ZnPdO3 (P-31c) by r2SCAN+rVV10 -> B_0 176 GPa
BiZr2O2 (I4/mmm) by r2SCAN meta-GGA -> B_0 142 GPa
ordered Ba0.5Ca0.5Ir2 (F-43m) by r2SCAN meta-GGA -> B_0 153 GPa
Co3O4 (Fd-3m) by r2SCAN+U -> B_0 220 GPa; vs experiment: bulk modulus 190.5 GPa (polycrystal, 295 K, resonant ultrasound spectroscopy)
TiGe7O16 (Cmmm) by r2SCAN meta-GGA -> B_0 248 GPa
SiP2 (silicon diphosphide) (Pnnm) by r2SCAN meta-GGA -> B_0 117 GPa; vs experiment: SiP2 (phase not stated): bulk modulus 128.4 GPa (298 K)
LuBiS3 (Pnma) by r2SCAN meta-GGA -> B_0 64 GPa
MgBeS2 (I-42d) by r2SCAN+rVV10 -> B_0 77 GPa
Cu2Ti2O5 (C2/m) by r2SCAN+U -> B_0 112 GPa
TaW2GeSi5 (C2) by r2SCAN meta-GGA -> B_0 214 GPa
CaSn4Te5 (I4/m) by r2SCAN+rVV10 -> B_0 46 GPa
SrCr2O4 (Pnma) by r2SCAN meta-GGA -> B_0 183 GPa